Task: estimate the vdW-DF-cx result for WTiO4 (space group Pmn21) (at 4 GPa).
Answer: density of electronic states g(E) within roughly 0.4 eV on either side of the Fermi level 0.410 states/eV per atom

Task: estimate the GGA-PBEsol result for Mn3AgN (space group P-4m2) ((001) in-plane biaxial strain of +1%).
Answer: density of electronic states g(E) within roughly 0.4 eV on either side of the Fermi level 0.826 states/eV per atom, maximum atom-resolved spin moment 2.975 Bohr magnetons, strain energy 1.858 meV/atom and mean in-plane normal stress in the tension-positive convention 2.723 GPa
As measured, unstrained Mn3AgN (Pm-3m) has an ordered moment of 3.1 μB (powder, for Mn, 4.2 K, neutron diffraction).